Calculated properties

With DFT (PBEsol), we obtain for SnSO4 in No. 62 (compare: mixture) a V_0 (PBEsol) of 13.90 A^3/atom and a PBEsol formation energy of -1.446 eV per atom. Experiment gives it a volume of 13.87 Å³/atom (diffraction) and a formation enthalpy of -887 kJ/mol. With DFT (PBEsol), we obtain for ZnIn6Al2SnN10 in No. 1 (compare: mixture) a V_0 (PBEsol) of 13.91 A^3/atom and a PBEsol formation energy of -0.281 eV per atom. Calculations on Sr15LaAcHf15O48 in P1 (compare: mixture) with DFT (PBEsol) yield a V_0 (PBEsol) of 13.73 A^3/atom and a PBEsol formation energy of -3.408 eV per atom. With DFT (PBEsol), we obtain for Zr6Os4Hg3 intermetallic in No. 139 (compare: mixture) a V_0 (PBEsol) of 18.68 A^3/atom and a PBEsol formation energy of -0.405 eV per atom. Calculations on Na2As7Te12 in No. 12 (compare: mixture) with DFT (PBEsol) yield a V_0 (PBEsol) of 27.03 A^3/atom and a PBEsol formation energy of -0.106 eV per atom.